r²SCAN predicts that Ag3Pt2La [P6/mmm, #191] has a formation energy from the elements of -0.48 eV atom⁻¹.
r²SCAN predicts that cubic nickel diphosphide [Pa-3, #205] has a formation energy from the elements of -0.43 eV atom⁻¹. Measurements on NiP2 (C2/c) find a formation enthalpy of -129.3 kJ/mol (298 K, relative to white phosphorus).
r2SCAN+rVV10 predicts that NbAgCs2S4 [Fddd, #70] has a formation energy from the elements of -1.23 eV atom⁻¹.
r²SCAN gives Cu3Au-type Pt3Mg a formation energy from the elements of -0.63 eV atom⁻¹. When it is measured, the formation enthalpy is -178 kJ/mol (powder, 298 K, solution calorimetry in tin).
r2SCAN+rVV10 gives CaKAs [P4/nmm, #129] a formation energy from the elements of -1.04 eV atom⁻¹.
PBEsol predicts that Zn6Rh4Sr [P-6m2, #187] has a formation energy from the elements of -0.22 eV atom⁻¹.
r²SCAN predicts that In4HgNi [Cmmm, #65] has a formation energy from the elements of -0.07 eV atom⁻¹.
r²SCAN predicts that NiScAsH [P-6m2, #187] has a formation energy from the elements of -0.85 eV atom⁻¹.
r2SCAN+rVV10 gives CsSi4Se10H3 [P-1, #2] a formation energy from the elements of -0.49 eV atom⁻¹.
r2SCAN+rVV10 predicts that CdGe5Te6 [R3m, #160] (spin-paired calculation) has a formation energy from the elements of -0.09 eV atom⁻¹.
r²SCAN predicts that B3 beryllium sulfide has a formation energy from the elements of -1.23 eV atom⁻¹. In the lab, BeS (F-43m) shows a formation enthalpy of -234.3 kJ/mol (298 K).
r2SCAN+rVV10 gives RbCdIn7 [P4/mmm] a formation energy from the elements of -0.07 eV atom⁻¹.
r²SCAN gives Fe5V3H [P4/mmm, #123] a formation energy from the elements of -0.08 eV atom⁻¹.
r²SCAN gives AcTlSe2 [R-3m, #166] a formation energy from the elements of -1.67 eV atom⁻¹.
r2SCAN+rVV10 predicts that PdRb4S [I41/amd, #141] has a formation energy from the elements of -0.53 eV atom⁻¹.
r²SCAN predicts that InRh4Sc3 [Im-3m, #229] has a formation energy from the elements of -1.01 eV atom⁻¹.
r²SCAN predicts that Zn3Mo [Pm-3m, #221] has a formation energy from the elements of -0.08 eV atom⁻¹.
r²SCAN predicts that FeCo2P6 [Pnnm] has a formation energy from the elements of -0.47 eV atom⁻¹.
r2SCAN+rVV10 gives LiKTe [P4/nmm, #129] a formation energy from the elements of -1.26 eV atom⁻¹.
r²SCAN gives BiAlO3 [Amm2] a formation energy from the elements of -2.27 eV atom⁻¹.
r2SCAN+rVV10 gives CdSb7As [P3m1, #156] a formation energy from the elements of 0.04 eV atom⁻¹.
r²SCAN gives VMg2N3 [Cmc21, #36] a formation energy from the elements of -1.16 eV atom⁻¹.
r²SCAN gives MgS2 [Pnma, #62] a formation energy from the elements of -1.03 eV atom⁻¹.
r2SCAN+rVV10 predicts that BaBeB2O5 [C2] has a formation energy from the elements of -2.94 eV atom⁻¹.